formula	space group	system	lab value	method	remark	highest zone-center phonon frequency [cm⁻¹]
titanium(IV) oxide (anatase)	-	-0.75% strain applied along the [001] axis	unstrained TiO2 (anatase, I41/amd): highest zone-centre phonon 639 cm⁻¹ (powder, Raman)	Buckingham (force field)	without LO-TO splitting	823
Mg2SiMoO7	Cm	-	-	MACE-MPA-0 (machine-learned potential)	without LO-TO splitting	931